DFT results

crystal	space group	case	theory	result	experiment
monoclinic Sc$_2$O$_3$	-	Ca$_\text{Sc}$ center	r2SCAN, against HSE06's band edges	acceptor ionization energy 0.87 eV; depth of the defect's deepest level from the nearer band edge 0.87 eV	-
Sc$_2$Rh$_5$Si	Pbam	-	r2SCAN	magnetic moment 0.00 Bohr magnetons per atom	-
La$_2$ZrSe$_5$(001) surface	Pnma	-	the study of adsorption in HSE06+D4 (starting from r2SCAN+rVV10's structures)	adsorption energy E$_{ads}$ of CO calculated using HSE06 with the D4 dispersion correction -0.64 eV	-
CaSi$_7$N$_{10}$	Pc	-	r2SCAN	magnetic moment 0.00 Bohr magnetons per atom	-
Ca2PtCu	P21/m	-	r2SCAN	cell volume per atom 23.1 Å3/atom	-
tetragonal BaTiO$_3$	-	-	HSE06	formation energy -3.23 eV atom⁻¹	formation enthalpy = -1647 kJ/mol, or -3.414 eV/atom (298 K)
Cu$_2$CdGeTe$_2$S$_2$	Fmm2	-	HSE06	calculated min. direct gap 0.80 eV	-
La$_{11}$BiGa$_{20}$O$_{48}$(100) surface	F222	-	r2SCAN	surface energy per unit area 1.22 J/m^2	-
Ge$_3$SiO$_8$	P3$_2$21	Ni$_\text{i}$ center	the study of a defect (r2SCAN, against HSE06's band edges)	ΔH$_f$ of the defect at E$_F$ = E$_{VBM}$ + E$_g$/2 in its most favorable growth limit 1.22 eV; interstitial formation energy at mid-gap (elemental reference) 1.11 eV	-
rutile GeO$_2$	P4$_2$/mnm	-	HSE06 with spin-orbit coupling	ΔE$_g$ (smallest vertical gap minus band gap, HSE06 with SOC) 0.00 eV; E$_g$(HSE06) − E$_g$(HSE06+SOC) 0.00 eV	-
HgCd$_2$Te$_3$(010) surface	Cc	against: CdTe	band alignment in G0W0 (on r2SCAN's bands)	G₀W₀ ionisation potential (IP) 6.06 eV; electron affinity χ at the G_0W_0 level 5.02 eV; ΔE$_c$ relative to CdTe (G0W0) -0.53 eV; G0W0 hole injection barrier from CdTe -0.23 eV; G0W0 barrier min(Φ$_e$, Φ$_h$) for injection from CdTe -0.53 eV	-
Sr2MnGaO5	Ima2	-	r2SCAN	maximum local magnetic moment 3.15 μ_B; saturation magnetization 0.00 T; energy change from FM to the most stable non-FM ordering -52 meV per magnetic atom	ordered moment = 3.16 μB (for Mn, neutron powder diffraction)
Ir$_2$Sn$_2$Si	P6$_3$/mmc	-	r2SCAN	magnetic moment 0.00 Bohr magnetons per atom	-
L12 Mn3Sb	Pm-3m	-	r2SCAN	ρ 7.28 g cm⁻³; decomposition energy ΔE$_d$ (compound minus competing phases) 60 meV/atom; cohesive energy (E$_{coh}$) 3.13 eV atom⁻¹; N(E$_F$) 0.76 per eV per atom	-
Pb$_2$TiO$_4$	Pmn2$_1$	NSP calculation	r2SCANh	cell volume per atom 17.8 Å3/atom	-
BaPd$_3$Ag$_2$(010) surface	Cmmm	-	r2SCAN	surface energy per unit area 1.07 J/m^2	-
SrIn$_3$	P6$_3$/mmc	-	r2SCAN+rVV10	elongation of the Wulff shape 1.1; flatness of the equilibrium crystal shape 1; percentage of total facet area from the dominant form in the equilibrium morphology 39 %; Wulff-averaged surface energy 0.684 J/m^2; 5 nm particle formation energy -0.284 eV atom⁻¹; Wulff crystal sphericity 0.95	-
Er$_2$CuAl(212) surface	P4/mmm	-	r2SCAN+rVV10	WF 3.32 eV	-
ZrO$_2$	Pbcn	-	HSE06	calculated band gap 5.96 eV	ZrO2 (P21/c): band gap = 5.5 eV
ZrTe2	Fd-3m	(100) surface	r2SCAN	adsorption energy of the undissociated H$_2$ molecule with the r²SCAN meta-GGA -0.18 eV	-
Zr$_2$GeN	P6$_3$/mmc	dilute solid solution of palladium	r2SCAN	enthalpy of dissolution per Pd atom 0.06 eV; ΔH$_{sol}$(Pd) at saturation 1.16 eV; V(cell with one Pd solute) − V(pristine cell) 1.5 Å^3	-
CsBiF$_6$(11$\bar{2}$0) surface	R$\bar{3}$	-	HSE06, as a correction to r2SCAN+rVV10	HSE06-calculated ionization energy (IE) 11.24 eV; EA (HSE06, most stable surface) 5.93 eV	-
ZrTa$_5$C$_5$	Cm	-	r2SCAN	cell volume per atom 12.3 Å3/atom	-
Ti$_3$Ge$_2$(211) surface	P4/mbm	-	BEEF-vdW, on RPBE's structures	H adsorption energy (BEEF-vdW) -1.14 eV	-
Ba$_7$MgRu$_{16}$O$_{48}$	P31m	-	r2SCAN	ρ 5.25 g cm⁻³; decomposition energy ΔE$_d$ (compound minus competing phases) 28 meV/atom; cohesive energy (E$_{coh}$) 5.14 eV atom⁻¹	-
B2CS	R3m	-	r2SCAN+rVV10	formation energy -0.10 eV atom⁻¹	-
BiSb$_3$Te$_6$	R$\bar{3}$m	Li$_\text{i}$ center	the study of a defect (r2SCAN+rVV10, against HSE06's band edges)	ΔH$_f$ of the defect at E$_F$ = E$_{VBM}$ + E$_g$/2 in its most favorable growth limit 0.49 eV; interstitial formation energy at mid-gap (elemental reference) -1.16 eV	-
Ga4SbP3	Amm2	(111) surface	r2SCAN+rVV10	surface energy per unit area 0.95 J/m^2	-
CaAg$_8$Cd$_3$Zn$_{12}$Ga$_8$S$_{32}$	P1	-	r2SCANh	cell volume per atom 21.4 Å3/atom	-
PtTl	P63/mmc	(21-30) surface	r2SCAN	WF 4.39 eV	-
CaGa$_4$O$_7$	C2/c	-	HSE06	calculated band gap 4.48 eV	-
LiCaSb	F$\bar{4}$3m	-	r2SCAN	cell volume per atom 24.8 Å3/atom	-